First-principles data

MEAM (force field) gives titanium(IV) carbide (P63/mmc) (at 2 GPa) a mean atomic volume of 11.0 Å3/atom. As measured, TiC (Fm-3m) at ambient pressure has a volume of 10.13 Å³/atom (diffraction).
SCAN+rVV10 predicts that LaPt12B6 (R-3m) (remark: doubtful: it includes the strain energy of another functional's geometry) has a formation energy of -0.42 eV atom⁻¹.
GGA-PBEsol gives Mg3CdHfO6 (R3m) a calculated Eg of 0.00 eV.
PET-MAD-S 1.6 (machine-learned potential) predicts that SrPb4Se4S (Immm) (ε_biax = -2% in the (100) plane) has a strain energy per atom of 6.657 meV/atom and a mean in-plane stress (negative in compression) of -1.903 GPa.
r²SCAN+D3(BJ) predicts that C16H6S6 (C2/c) (at 2 GPa) has an a-axis length of 33.02 Å, a b-axis length of 3.667 Å, a c-axis length of 10.70 Å, a D_calc of 2.042 g cm⁻³, a nearest-neighbor distance averaged over all atoms of 1.329 Å and a minimum first-shell coordination distance d_min of H of 1.076 Å. When C16H6S6 (C2/c) is measured, a = 33.689, b = 3.883, c = 11.105 Å (160 K, X-ray diffraction, on the paper's own axes).
PET-OMat-S (machine-learned potential) gives AlGaSSe2 (P1) a mean atomic volume of 28.5 Å3/atom.
HSE gives AgInSe2 (P42/m) (-0.5% uniaxial strain along [100]) a c-axis length of 6.889 Å, a D_calc of 4.142 g cm⁻³, a nearest-neighbor distance averaged over all atoms of 2.523 Å, a minimum first-shell coordination distance d_min of Ag of 2.490 Å, a maximum distance from Ag to its first-shell neighbors of 2.492 Å and an average Poisson strain of -0.055 %. In experiments on unstrained AgInSe2 (chalcopyrite, I-42d), the density is 5.81 g/cm³ (X-ray).
GGA-PBEsol predicts that LiF5 (I41/amd) has a calculated lowest direct band-gap energy E_dir of 1.050 eV.
r²SCAN predicts that rosiaite-type nickel(II) antimonate (P-31m) has an a-axis length of 5.171 Å, a c-axis length of 4.421 Å, a D_calc of 6.457 g cm⁻³, a nearest-neighbor distance averaged over all atoms of 2.008 Å, a minimum first-shell coordination distance d_min of Ni of 2.138 Å and a maximum distance from Ni to its first-shell neighbors of 2.138 Å. Experimentally, it has a = 5.076, c = 4.533 Å (powder XRD).
r²SCAN+D3(BJ) predicts that TaTi2Se6 (C2/m) (ε_biax = -2.4% in the (001) plane) has a maximum distance from Ti to its first-shell neighbors of 2.587 Å and an εzz (z normal to the (001) plane) of 2.792 %.
rVV10 gives La2Pd4Al3Si (P-4m2) (remark: doubtful: it includes the strain energy of another functional's geometry) a formation energy of -0.82 eV atom⁻¹.
HSE06+D3(BJ) predicts that NS2 (P42nm) (at 8 GPa) has a calculated Eg of 1.42 eV.
PBEsol+DMFT predicts that Ir3Ni3Cu (Cm) has a long-time d-shell moment in the paramagnet (maximum over sites) of 0.176 Bohr magnetons, a max. instantaneous d moment of 1.052 Bohr magnetons and a m*/m_band of 1.339.
r²SCAN0 predicts that C2N2O (Pbca) has a calculated Eg of 7.77 eV.
GGA-PBEsol gives CsMnSb (P4/nmm) a D_calc of 5.381 g cm⁻³, a nearest-neighbor distance averaged over all atoms of 3.036 Å, an a-axis length of 4.585 Å, a c-axis length of 9.091 Å and a mean bond length between the Cs site and its 18 nearest neighbours of 4.152 Å. As measured, it has a = 4.762 Å (powder, 10 K, neutron diffraction).
mBEEF gives Mg4IrPtAl2 (P-6m2) (at 6 GPa) a density of states N(E) averaged over approximately EF ± 0.2 eV of 0.418 states/eV per atom.